Calculated properties

IrPd2Au3 in C2/m, -0.8% biaxial strain in the (100) plane by BLYP => computed band gap 0.00 eV
Pb₂CGe in R3m, #160 by DFT-PBEsol => lattice constant a 4.042 Å, lattice constant c 20.86 Å, density 8.424 g/cm³, mean distance to the nearest neighbour 2.408 Å, shortest distance from Pb to its first shell of neighbours 2.278 Å, longest distance from Pb to its first shell of neighbours 2.422 Å
ThTe2 in Pnma by hybrid DFT (HSE06) => computed smallest direct gap 0.612 eV
CsNaHI in P4mm by revPBE => computed band gap 3.21 eV
TiO2-II in Pbcn, -3% uniaxial strain along [010], other dimensions held by GFN1-xTB (tight binding) => computed smallest direct gap 1.998 eV; vs experiment: unstrained TiO2 (anatase, I41/amd): smallest direct gap 3.98 eV (experiment quoted from earlier work)
Al₂PSb in R3m, #160, -2.4% biaxial strain in the (11-20) plane by DFT-PBEsol => lattice constant a 4.050 Å, lattice constant c 19.76 Å, density 3.595 g/cm³, mean distance to the nearest neighbour 2.415 Å, shortest distance from Al to its first shell of neighbours 2.340 Å, longest distance from Al to its first shell of neighbours 2.615 Å
LaCoAl₄ in Pmma, #51, -0.8% uniaxial strain along [001] by CHGNet 0.3.0 (machine-learned potential) => energy relative to the unstrained cell 0.156 meV/atom, uniaxial stress, positive in tension -0.299 GPa
MnFeCo in I4mm, #107, +2% uniaxial strain along [100] by MEAM (force field) => volume 11.6 Å³ per atom